Crystal	Space group	System	Method	Remark	Theoretical band gap [eV]	measured
antiperovskite Ca3SnO	#221	+1.2% shear strain between [001] and [110]	DFT (LDA)	-	0.00	-
InGaAl2P4	#6	Pm order with 62% unlike pairs	HSE06@PBE	-	2.04	-
NaLiBa2Sb2	#189	on the lattice of NaLiBa2Bi2	PBE+D3(BJ)	-	0.84	-
Sr2Cu3O5	#71	-	PBE+D3	-	0.00	-
InPO4 (indium(III) phosphate)	#62	-2.4% uniaxial strain along [010]	DFT-PBEsol	-	3.01	unstrained InPO4 (orthorhombic, Cmcm): band gap 4.5 eV
MgCd2STe2	#44	+2% biaxial strain in the (100) plane	TASK	-	1.96	-
Ta2VN3	#164	at 1.5 GPa	DFT-PBEsol	-	0.00	-
PtNi7Ge7Si	#8	+1.6% biaxial strain in the (001) plane, other dimensions held	DFT-PBEsol	-	0.00	-
Sc2Ge2S5	#164	-	DFT (LDA)	-	0.87	-
Tl2LiBiCl6	#123	on the lattice of Cs2LiBiCl6	HSE06@PBE	-	2.30	-
Zr3GeO8	#71	-2% uniaxial strain along [010]	revPBE	-	2.08	-
L12-ordered Fe3Pt	-	-1.2% biaxial strain in the (001) plane	DFT-PBE	-	0.00	-
GeSi4C7	#174	-	HSE06@PBE	-	0.80	-
GeSi2O6	#5	+1.2% uniaxial strain along [001]	HSE06@PBE	-	6.68	-
TiReS4	#187	-	DFT-r2SCAN	-	0.00	-
YAgSTe	Pmm2	on the lattice of ScAgSTe	DFT-HSE06	-	0.89	-
TiSnS4	P-3m1	+1.6% biaxial strain in the (0001) plane	TPSS	-	0.29	-
trigonal Se	P3221	-	DFT (LDA)	-	0.91	band gap 1.8 eV (hexagonal selenium, quoted experimental value)
SrCaHfRuO6	#216	-	DFT-PBE	-	0.00	-
Cu2InGaO4	P2/m	-3% uniaxial strain along [100], other dimensions held	PBEsol+D3(BJ)	-	0.80	-
Ge2ZrHfO6	Pmm2	-	DFT-r2SCAN	-	1.65	-
PbGeSi14	#111	+1.6% uniaxial strain along [001]	GFN1-xTB (tight binding)	-	0.00	-
CsTlP2S6	Imm2	-	DFT-HSE06	-	2.71	-
Hf2ZrTiSi4	Pm	+1.5% biaxial strain in the (100) plane, other dimensions held	DFT-PBEsol	-	0.00	-
ordered Mg0.5Zn0.5O	#166	+4.5% uniaxial strain along [0001]	GW (G0W0 from PBEsol)	-	3.82	Mg0.5Zn0.5O (alloy, P63mc): band gap 4.5 eV (film)
delta3-molybdenum mononitride	-	+2.25% uniaxial strain along [0001]	DFT (LDA)	-	0.00	unstrained MoN (P63mc): band gap 0 eV (a metal, no gap)
SnSiO4	P21	-	HSE06@PBE	-	4.94	-
Ag2GaAlO4	#164	-	GW (G0W0 from PBE)	-	2.08	-
Na4AgF3Br2	#71	-1% uniaxial strain along [010]	DFT-PBEsol	-	1.56	-
KCr3O8	#12	no spin	DFT-PBE	-	0.00	-
fluorite-type stannic oxide	-	on the lattice of ZrO2	DFT (LDA)	doubtful	0.42	unstrained SnO2 (P42/mnm): band gap 3.6 eV (bulk)
wurtzite zinc(II) oxide	-	-	GW (G0W0 from LDA)	-	2.38	band gap 3.3 eV (hexagonal)